compound; symmetry; case; theory; remark; result; observed
ScZrSi; P4/nmm; neutral O interstitial, 24-atom cell, from the pure elements; r²SCAN; -; E_f -4.92 eV; -
rhombohedral CdCN2; R-3m; -; r²SCAN; -; E_f -0.05 eV per atom; -
tetragonal SrB2C2; I4/mcm; -; HSE; -; calculated band gap 0.86 eV; -
monoclinic Zn2Si3O8; C2/m; neutral V_O (next to 1 Si), 39-site supercell, all Δμ = 0 relative to the elemental phases; HSE; -; E_f 4.21 eV; -
tetragonal NpAsTe (100) surface; P4/nmm; 10.1 Å thick film; DFT-LDA; -; total magnetic moment per atom 1.20 μ_B/atom; -
tetragonal Rb2CaMgSb2; P-4m2; neutral V_Ca, 24-site supercell; r²SCAN; -; "total spin moment m_s of the cell 2 μB; largest local spin magnetic moment μ_spin 0.278 μB"; -
PdPS; P213; (001) surface, 14.5 Å film; HSE; -; workfunction 5.41 eV; -
hexagonal TaW2MoP4; P-6m2; -; SOGGA; doubtful: it includes the strain energy of another functional's geometry; E_f -0.71 eV per atom; -
CsReF6; R-3; (11-20) surface, 8.0 Å film; HISS; -; ionization potential (IP) 8.35 eV; -
hexagonal RbMo3Se3; P63/m; -; r²SCAN; -; volume 24.7 Å³/atom; -
Mg3Y3PdCuGa; P-6; Cd substituting for Cu, 16.7% Cd; vdW-DF-cx; -; mean density of states in a window of roughly ±0.4 eV centred on E_F 0.728 states/eV per atom; -
trigonal In2GaAl3P6; P3m1; Si_In (site 1 of 2), substitution level 1/6; r²SCAN; -; substitution energy 1.08 eV; -
rhombohedral CdS (11-20) surface; R3m; 6.2 Å thick film; r2SCAN+D3(BJ)-ATM; -; γ_surf 0.57 J/m²; -
monoclinic BaCO3; P21/m; neutral Cu_i, 40-site supercell, all Δμ = 0 relative to the elemental phases; GGA-PBEsol; -; E_f 4.32 eV; -
orthorhombic CaPtH4 (001) surface; Immm; 10.2 Å thick film; DFT-LDA; -; calculated band gap 1.43 eV; -
AuAl2; -; (311) film, about 13 Å thick, with Sn for the outermost Al; HISS+SOC; -; mean density of states in a window of roughly ±0.2 eV centred on E_F 0.311 states/eV per atom; -
SrMgSn; Pnma; (010) surface, 9.7 Å film; HSE; -; ionization potential (IP) 3.21 eV; -
tetragonal Rh4PtAl5 (110) surface; P4/mmm; 4.2 Å thick film; BEEF-vdW; -; mean density of states in a window of roughly ±0.2 eV centred on E_F 0.536 states/eV per atom; -
Ga2PAs; -; (110)-cut slab, thickness ≈ 10 Å, Sb substituted for the outermost As; HISS; -; ionization potential (IP) 5.21 eV; -
tetragonal ScZn2Ge; P4/mmm; -; r²SCAN; -; "length of lattice vector a 3.943 Å; c-axis lattice parameter 4.201 Å"; -
RuCo2GeSi2; P4mm; (110) surface, 6.1 Å film; HISS; doubtful: it includes the strain energy of another functional's geometry; γ_surf 1.28 J/m²; -
ScPd2Cu; -; (100)-cut slab, approximately 10 Å in thickness, {110}-oriented with respect to the parent tetragonal axes; HSE; -; calculated band gap 0.00 eV; -
orthorhombic Sr2Ta2O7; Cmcm; As_O (site 4 of 5), substitution level 1/28; r2SCAN+D3(BJ); -; "calculated largest gap near E_F 1.050 eV; calculated energy gap between occupied and unoccupied states 0.985 eV"; undoped Sr2Ta2O7 (Cmcm): band gap 4.6 eV
CaMnOS; Cmc21; (100) surface, 5.6 Å film; r²SCAN; not the ground state; largest local spin magnetic moment μ_spin 4.016 μB; -